Computed values

Compound & Symmetry & Case & Functional & Result & experiment \\
\hline
theophrastite (H$_{2}$NiO$_{2}$) & - & (0001) plane strained biaxially by +0.75% & r2SCAN+rVV10 & net magnetization 0.40 μB/atom & - \\
L12 Pd3Fe & Pm-3m & - & SevenNet-0 (machine-learned potential) & Voigt–Reuss–Hill shear modulus 47.70 GPa; Young's modulus (Voigt–Reuss–Hill average) 130.1 GPa; elastic constant C$_{11}$ 191.7 GPa; elastic constant C$_{12}$ 143.7 GPa; elastic constant C$_{44}$ 75.32 GPa; Hill-averaged Poisson ratio 0.364 & C11 = 206 GPa (L12 ordered (Cu3Au type), 80 K), C44 = 90 GPa (L12 ordered (Cu3Au type), 80 K) \\